crystal & space group & system & method & remark & result & observed \\
\hline
zirconium nitride bromide & Pmmn & - & r²SCAN+D3(BJ) & doubtful & electron effective mass 0.50 electron masses & - \\
LaCuOSe & P4/nmm & (100) surface, 8.1 Å film & HSE06 hybrid DFT & - & computed smallest direct gap 2.385 eV & bulk LaCuOSe (P4/nmm): band gap = 2.8 eV (powder, diffuse reflectance absorption edge) \\
BaSrSnTiO$_6$ & Pmm2 & - & DFT (PBE) & - & formation energy -2.65 eV per atom & - \\
Zn3InAlO6 & R3m & neutral O vacancy (site 3 of 6), 33-atom cell & HSE06@PBE & - & computed widest gap near the Fermi level 1.495 eV; computed gap between filled and empty levels 1.495 eV & - \\
Au2CuSn3 & P-3m1 & (10-10) surface, 3.7 Å film & r2SCAN meta-GGA & - & work function 4.49 eV & - \\
MgZnO$_2$ & P3m1 & - & DFT (PBEsol) & - & volume 11.8 Å³ per atom & - \\
bismuth antimonide & R3m & (11$\bar{2}$0) surface, 11.1 Å thin film & SevenNet-l3i5 (machine-learned potential) & - & surface energy 0.35 J/m² & - \\
BaAl$_4$ & I4/mmm & - & r2SCAN meta-GGA & - & formation energy -0.28 eV per atom & formation enthalpy = -28 kcal/mol, or -0.243 eV/atom (298 K) \\